{"compound": "rhombohedral Sc2InGa2N5", "space_group": "R-3m", "system": "+2.25% biaxial strain parallel to (0001), zero out-of-plane strain", "method": "PBE", "calculated minimum direct band gap [eV]": 1.405}
{"compound": "orthorhombic BaCaHf2O6", "space_group": "Pmm2", "system": "at a pressure of 6 GPa", "method": "PBE", "calculated minimum direct band gap [eV]": 3.829}
{"compound": "γ-copper monobromide", "system": "+2% biaxial strain parallel to (111), zero out-of-plane strain", "method": "HSEsol", "calculated minimum direct band gap [eV]": 1.973, "experiment": "unstrained CuBr (F-43m): band gap = 3.07 eV (1.6 K)"}
{"compound": "cubic Ba2ZnSeO6", "space_group": "Fm-3m", "method": "HSE06", "calculated minimum direct band gap [eV]": 0.773}